Benchmark for Ba(OH)2·3H2O (Pnma)

### Formation energy
| source | value | notes |
|---|---|---|
| r2SCAN+rVV10 | -1.419 eV/atom | calculated |
| r2SCAN | -1.385 eV/atom | calculated |
| measured | -442 kcal/mol for Ba(OH)2(H2O)3, or -1.369 eV/atom | formation enthalpy, 298 K |

### Volume
| source | value | notes |
|---|---|---|
| r2SCAN+rVV10 | 8.84 Å³/atom | calculated |
| r2SCAN | 9.07 Å³/atom | calculated |
| measured | 9.28 Å³/atom | diffraction |